With DFT (r2SCAN), we obtain for Si4GeC3 (P-43m, #215) (uniaxially strained by +1% along [111]) a volume of 12.8 Å³ per atom.

Calculations on AlFeCo2 (Cmmm, #65) with MACE-MPA-0 (machine-learned potential) yield a volume of 11.7 Å³ per atom.

Calculations on RuNb2ZrSi4 (Pm, #6) with optB88-vdW yield a volume of 15.8 Å³ per atom.

With PET-OMat-S (machine-learned potential), we obtain for Pb2TiZr (Pmma, #51) (uniaxially strained by +1% along [100]) a volume of 23.0 Å³ per atom.

Calculations on SrLaGaO4 (strontium lanthanum gallate) (I4mm, #107) with DFT (PBE) yield a volume of 13.7 Å³ per atom.

Calculations on Hf2ZrCN (R3m) (-0.5% biaxial strain in the (0001) plane) with PET-MAD-S 1.6 (machine-learned potential) yield a volume of 14.6 Å³ per atom.

With PET-OMat-S (machine-learned potential), we obtain for Sn5Ge7 (C2, #5) a volume of 25.8 Å³ per atom.

Calculations on SiGe3N4O2 (P1, #1) with MACE-MPA-0+D3(BJ) (machine-learned potential) yield a volume of 13.4 Å³ per atom.

Calculations on Ag2Li (P6/mmm, #191) with PBE+D3(BJ) yield a volume of 17.0 Å³ per atom.

With DFT (PBE), we obtain for Ni6Nb7 μ phase a volume of 14.5 Å³ per atom.

Calculations on TiSn3S8 (R-3m) with DFT (PBE) yield a volume of 23.6 Å³ per atom.

Calculations on K4As3 (Cmcm, #63) with DFT (PBEsol) yield a volume of 32.4 Å³ per atom.

In the lab, unstrained ZnS (P63mc) shows a volume of 19.81 Å³/atom (diffraction). With rev-vdW-DF2, we obtain for 2H-zinc sulfide (uniaxially strained by +0.75% along [0001]) a volume of 20.1 Å³ per atom.

When unstrained AuAl2 (Fm-3m) is measured, the volume is 18.00 Å³/atom (diffraction). Calculations on purple plague (AuAl2) (Fm-3m, #225) (uniaxially strained by -0.75% along [001]) with EAM (force field) yield a volume of 19.9 Å³ per atom.

With DFT (PBE), we obtain for Cd2K3Cl7 (I4/mmm, #139) a volume of 30.2 Å³ per atom.

Calculations on WMoSe4 (P-3m1) (+1% biaxial strain in the (0001) plane) with GFN1-xTB (tight binding) yield a volume of 19.7 Å³ per atom.

With DFT (PBE), we obtain for CrB-type ZrAl (Cmcm) a volume of 19.9 Å³ per atom.

Calculations on HfTiO4 (hafnium titanate) (P-4m2, #115) with revPBE yield a volume of 11.0 Å³ per atom.

In the lab, SnS (Pnma) shows a volume of 24.31 Å³/atom (diffraction). Calculations on α-tin monosulfide (Pnma, #62) with r2SCAN+rVV10 yield a volume of 24.7 Å³ per atom.

Calculations on Pb2ZrTiO6 (PZT 50/50) (Fm-3m, #225) with MACE-MPA-0 (machine-learned potential) yield a volume of 13.6 Å³ per atom.

With PBE+D4, we obtain for Al2PAs (R3m, #160) (-3.6% biaxial strain parallel to (11-20)) a volume of 20.5 Å³ per atom.

With revPBE, we obtain for AuPSSe (R3m, #160) (at a pressure of 3 GPa) a volume of 21.8 Å³ per atom.

Calculations on Mo3RuNi2Si3 (P3m1) (-0.5% biaxial strain in the (0001) plane) with DFT (PBE) yield a volume of 15.1 Å³ per atom.

Calculations on PtFeLaSi2 (I-4m2, #119) with MACE-MPA-0 (machine-learned potential) yield a volume of 17.4 Å³ per atom.

Calculations on Ga5In5CoLa2 (I-4m2, #119) (+1% biaxial strain parallel to (100)) with DFT (r2SCAN) yield a volume of 23.2 Å³ per atom.

Calculations on GaInMg (I-4m2, #119) with PET-MAD-S 1.6 (machine-learned potential) yield a volume of 24.1 Å³ per atom.

With DFT (PBE), we obtain for GeBiGaTe4 (P2) a volume of 34.0 Å³ per atom.

Calculations on Ba2Zn3As2O2 (I4/mmm) with PET-MAD-S 1.6 (machine-learned potential) yield a volume of 19.2 Å³ per atom.

With DFT (PBEsol), we obtain for HfLaNO2 (Pmma, #51) a volume of 13.8 Å³ per atom.

With MACE-MPA-0 (machine-learned potential), we obtain for Zn8PdV3 (P4/mmm, #123) (remark: not the ground state) a volume of 14.3 Å³ per atom.

Calculations on Au6CdZrSe6 (R3) (+0.75% biaxial strain in the (0001) plane) with DFT (PBEsol) yield a volume of 24.4 Å³ per atom.

Calculations on Ta2Nb3P5 (C2/m) with DFT (PBEsol) yield a volume of 15.9 Å³ per atom.